Formula  Symmetry  System  Functional  Remark  Result  experimental value
TaTiO$_{4}$  P2$_{1}$/c  -  DFT (PBE)  -  total magnetic moment per atom 0.2 Bohr magnetons per atom  -
CuAl$_{3}$  C2/m  lattice fixed to that of AgAl$_{3}$  DFT (PBE)  -  average nearest-neighbour interatomic distance 2.799 Å; Cu-site bond length averaged over the 12 nearest neighbours 2.860 Å  -
rock salt KI  -  -  r2SCAN meta-GGA  -  crystal density 3.091 g/cm³; average nearest-neighbour interatomic distance 3.546 Å; lattice parameter along the a axis 7.092 Å; I-site bond length averaged over the 6 nearest neighbours 3.546 Å  density 3.12 g/cm³ (NaCl type), a = 7.066 Å (starting material, X-ray diffraction)
8H-ZnS  P63mc  -1.5% biaxial strain in the (10-10) plane  RPBE+D3  -  electron effective mass m* 0.19 m₀  unstrained ZnS (phase not stated): electron mass 0.28 m_e (300 K)
SiGe$_{2}$N$_{4}$  P2$_{1}$/m  under biaxial strain of +1.5% in the (001) plane, other dimensions fixed  GLLB-SC  -  calculated min. direct gap 4.366 eV  -
SnSiC2  P3m1  -1% uniaxial strain along [0001]  HSE06@PBE  -  calculated min. direct gap 2.775 eV  -
xenotime-type ScPO$_{4}$  -  -  DFT (PBEsol)  doubtful  electron effective mass m* 2.41 m₀  -
Ba$_{3}$SnTi$_{2}$O$_{9}$  Amm2  -  DFT (PBEsol)  -  electron effective mass m* 0.82 m₀  -
rutile HfO$_{2}$  P4$_{2}$/mnm  -  r2SCAN meta-GGA  -  C$_{33}$ 488.3 GPa; C$_{44}$ 109.4 GPa; Voigt-Reuss-Hill Poisson ratio ν$_{VRH}$ 0.294  HfO2 (phase not stated): Poisson's ratio 0.25 (bulk value)
InGa2AlO6  Cm  +1% biaxial strain in the (001) plane  MACE-MPA-0 (machine-learned potential)  -  energy difference ΔE with respect to the unstrained lattice 2.052 meV per atom; direction-averaged in-plane stress σ$_{ip}$ (positive for tension) 2.821 GPa  -
MgMnAlO$_{4}$  Imma  -  r2SCAN meta-GGA  -  largest on-site spin moment 3.710 Bohr magnetons  -
B1 CaTe  -  -  PBE+D3  without LO-TO splitting  highest-frequency Γ mode without LO–TO splitting 158 cm^-1  -
CoPd$_{2}$Pt  P2/m  lattice fixed to that of CoPd$_{2}$Ni  optB88-vdW  -  total magnetic moment per atom 0.7 Bohr magnetons per atom  -
Sn2PbSi5  Pm  +2.4% biaxial strain in the (001) plane  DFT (PBE)  -  electronic density of states near the Fermi level (within about 0.2 eV) 0.043 states/eV per atom; energy difference ΔE with respect to the unstrained lattice 11.65 meV per atom; direction-averaged in-plane stress σ$_{ip}$ (positive for tension) 2.832 GPa  -
GaTe  -  2D sheet, +3% in-plane biaxial strain  r2SCAN meta-GGA  -  CBM depth below vacuum 3.9 eV  -
Pd$_{6}$GeSi$_{2}$  P-6  +2% uniaxial deformation along [0001], cell otherwise fixed  DFT (PBE)  -  calculated electronic band gap 0.0 eV  -
Al$_{3}$SbAs$_{2}$  P3m1  lattice fixed to that of Ga$_{3}$SbAs$_{2}$  PET-OMAD-S (machine-learned potential)  -  lowest Γ-point phonon frequency excluding acoustic modes (imaginary reported as negative) 51.33 cm^-1  -
wurtzite InN  -  under uniaxial strain of -1% in the [0001] direction  DFT (PBEsol)  -  lowest Γ-point phonon frequency excluding acoustic modes (imaginary reported as negative) 84.20 cm^-1  -
hexagonal-diamond Ge  P6$_{3}$/mmc  -  PET-OMat-S (machine-learned potential)  without LO-TO splitting  highest-frequency Γ mode without LO–TO splitting 277 cm^-1  highest zone-centre phonon 299 cm⁻¹ (4-layer polytype, powder, Raman)
TiCo$_{4}$Ni$_{3}$Si$_{4}$  Pm  -  DFT (PBEsol)  -  lattice parameter along the a axis 4.996 Å; lattice parameter b 3.640 Å; length of lattice vector c 7.251 Å; crystal density 7.231 g/cm³; average nearest-neighbour interatomic distance 2.307 Å; cell angle beta (conventional cell) 95.00 °  -
Cu$_{2}$GaAlO$_{4}$  P-3m1  -  GW (G0W0 from PBE)  -  calculated min. direct gap 3.474 eV  -
ordered Sn$_{0.5}$Ge$_{0.25}$Si$_{0.25}$  Pmm2  biaxial ε$_{∥}$ = +2%, (001) plane  DFT (PBEsol)  doubtful  electronic density of states near the Fermi level (within about 0.2 eV) 0.067 states/eV per atom  -
La3Al3N2O6  Cm  -  MACE-MPA-0 (machine-learned potential)  -  lowest Γ-point phonon frequency excluding acoustic modes (imaginary reported as negative) -92.04 cm^-1  -
VFeP$_{2}$S$_{6}$  C2  pressure: 1 GPa  rVV10  -  largest on-site spin moment 2.932 Bohr magnetons  -
Sc$_{4}$YAl$_{2}$N$_{7}$  R3m  pressure: 8 GPa  DFT (PBE)  doubtful: the gap is so narrow that the bands may be crossed or inverted  calculated electronic band gap 0.0 eV  -
Co$_{7}$Si$_{4}$  P-6m2  ferromagnetic  r2SCAN meta-GGA  -  spin polarization near the Fermi level -47.40 %; largest on-site spin moment 1.588 Bohr magnetons  -
CdZn$_{2}$HgSe$_{2}$Te$_{2}$  Cmm2  [010], [100] shear strain component = +2.25%  DFT (PBE)  -  energy difference ΔE with respect to the unstrained lattice 0.511 meV per atom; tangential stress 0.245 GPa  -
Mo$_{2}$Si$_{5}$C$_{7}$  R3m  -  rSCAN  -  electronic density of states near the Fermi level (within about 0.4 eV) 0.254 states/eV per atom  -
NiAs-type TiS  -  under uniaxial strain of +1.6% in the [0001] direction  DFT-LDA  -  electronic density of states near the Fermi level (within about 0.2 eV) 0.517 states/eV per atom  -
Cd4S3Te  P3m1  -  AM05  doubtful: it includes the strain energy of another functional's geometry  formation energy per atom -0.5 eV atom⁻¹  -
Hf$_{2}$ZrVO$_{8}$  Cmmm  biaxial ε$_{∥}$ = -1.2%, (001) plane  DFT (PBEsol)  -  total magnetic moment per atom 0.1 Bohr magnetons per atom  -
ordered Ba$_{0.5}$Ca$_{0.5}$Si$_{2}$  P2/m  lattice fixed to that of BaSrSi$_{4}$  DFT (PBEsol)  -  average nearest-neighbour interatomic distance 2.651 Å; Ca-site bond length averaged over the 18 nearest neighbours 3.629 Å  -